Calculated properties

| Formula | Space group | Case | measured | Method | Remark | Result |
|---|---|---|---|---|---|---|
| IrNb2ZrSi4 | Pm | - | - | optB88-vdW | - | volume per atom 16 Å3/atom |
| Zn5MgO6 | R3 | (0001) in-plane biaxial strain of -2% | - | rigid-ion Morse (force field) | - | volume per atom 12 Å3/atom |
| Ti5CN4 | I4/m | (001) in-plane biaxial strain of +0.8% | - | CHGNet 0.3.0 (machine-learned potential) | - | volume per atom 10 Å3/atom |
| CdS | P63mc | started as P63mc | CdS (F-43m): volume 24.81 Å³/atom (diffraction) | DFT-PBEsol | - | volume per atom 25 Å3/atom |
| ordered Mg1.5Cd1.5Sb2 | P-42m | - | - | DFT-PBEsol | - | length of lattice vector a 6.677 Å; cell length c 6.532 Å; density ρ 5.116 g cm⁻³; average distance from each atom to its closest neighbor 2.860 Å; minimum distance from Sb to its nearest neighbors 2.845 Å; longest Sb–X distance (X = first-shell neighbor) 2.897 Å |
| γ-FeTiH2 | Cmmm | P2/m symmetry prior to optimization | - | DFT (r2SCAN) | not the ground state | density of electronic states g(E) within roughly 0.2 eV on either side of the Fermi level 0.569 states/eV per atom; spin polarization near the Fermi level -16.08 %; maximum site-projected spin moment 2.018 μ_B |
| ordered Al0.25In0.25Ga0.5Sb | P-4m2 | (100) in-plane biaxial strain of -0.5% | - | AM05 | - | volume per atom 30 Å3/atom |
| Te | Pm-3m | at p = 1 GPa | - | DFT (LDA) | - | density of electronic states g(E) within roughly 0.2 eV on either side of the Fermi level 0.534 states/eV per atom; mean magnitude of the group velocity on the Fermi surface 16.32 10⁵ m/s |